Computed values

CdBeSeTe in P3m1
functional: GGA-PBEsol
shear modulus (Hill average): 20.38 GPa
Young's modulus (Hill average): 53.84 GPa
elastic constant C11: 67.71 GPa
elastic constant C12: 35.08 GPa
elastic constant C13: 33.92 GPa

AlCuNi in P3m1, trigonal
functional: PET-OMat-S (machine-learned potential)
shear modulus (Hill average): 52.02 GPa
Young's modulus (Hill average): 138.1 GPa
elastic constant C11: 199.9 GPa
elastic constant C12: 98.11 GPa
elastic constant C13: 84.05 GPa
elastic constant C33: 279.2 GPa

Co6TiW in P-6m2, hexagonal
functional: PET-OMat-S (machine-learned potential)
shear modulus (Hill average): 114.8 GPa
Young's modulus (Hill average): 293.2 GPa
elastic constant C11: 387.6 GPa
elastic constant C12: 151.8 GPa
elastic constant C13: 120.3 GPa
elastic constant C33: 408.5 GPa

marcasite FeTe2 in Pnnm, orthorhombic
functional: GGA-PBEsol
shear modulus (Hill average): 80.90 GPa
Young's modulus (Hill average): 195.6 GPa
Poisson's ratio (Hill average): 0.209
longitudinal speed of sound in a polycrystal: 5.133 km/s
transverse speed of sound in a polycrystal: 3.113 km/s
elastic Debye temperature: 373.5 K

B1 IK, pressure: 1 GPa
functional: PET-OMAD-S (machine-learned potential)
shear modulus (Hill average): 6.30 GPa
Young's modulus (Hill average): 16.88 GPa
elastic constant C11: 41.19 GPa
elastic constant C12: 5.75 GPa
elastic constant C44: 2.60 GPa
Poisson's ratio (Hill average): 0.340
expt.: IK (Fm-3m) at ambient pressure: shear modulus = 6.21 GPa, C11 = 26.7 GPa (single crystal, 293 K, ultrasonic); IK (NaCl structure, Fm-3m) at ambient pressure: Young's modulus = 15.34 GPa (polycrystal, 298 K, Voigt-Reuss-Hill average of single-crystal constants, from single-crystal elastic constants), Poisson's ratio = 0.29 (polycrystal, 298 K, Voigt-Reuss-Hill average of single-crystal constants, from single-crystal elastic constants); IK (cubic, Fm-3m) at ambient pressure: C12 = 4.3 GPa (single crystal, 298 K); IK (rocksalt, Fm-3m) at ambient pressure: C44 = 3.7 GPa

CoNiSi4 in P4/mmm
functional: PET-OMAD-S (machine-learned potential)
shear modulus (Hill average): 79.04 GPa
Young's modulus (Hill average): 205.6 GPa
highest zone-centre vibration of the computed cell: 422.2 cm⁻¹
energy of mixing from CoSi2 and NiSi2 in the Fm-3m structure: -47.91 meV/atom
Poisson's ratio (Hill average): 0.301
longitudinal speed of sound in a polycrystal: 7.427 km/s

GaP
functional: GGA-PBEsol
shear modulus (Hill average): 53.17 GPa
Young's modulus (Hill average): 131.9 GPa
elastic constant C11: 134.3 GPa
elastic constant C12: 60.04 GPa
elastic constant C44: 67.62 GPa
highest zone-centre vibration of the computed cell: 359.3 cm⁻¹
expt.: shear modulus = 55.3 GPa (isotropic average of measured elastic constants), Young's modulus = 140 GPa, C11 = 140.5 GPa (cubic), C12 = 62.03 GPa (zinc blende, 300 K), C44 = 70.5 GPa (single crystal, 298 K)

N4Sc3Ti in Pm-3m, cubic
functional: PET-OMAD-S (machine-learned potential)
shear modulus (Hill average): 185.7 GPa
Young's modulus (Hill average): 440.7 GPa
highest zone-centre vibration of the computed cell: 585.9 cm⁻¹
energy of mixing from TiN and ScN in the Fm-3m structure: 17.50 meV/atom
Poisson's ratio (Hill average): 0.186
longitudinal speed of sound in a polycrystal: 10.14 km/s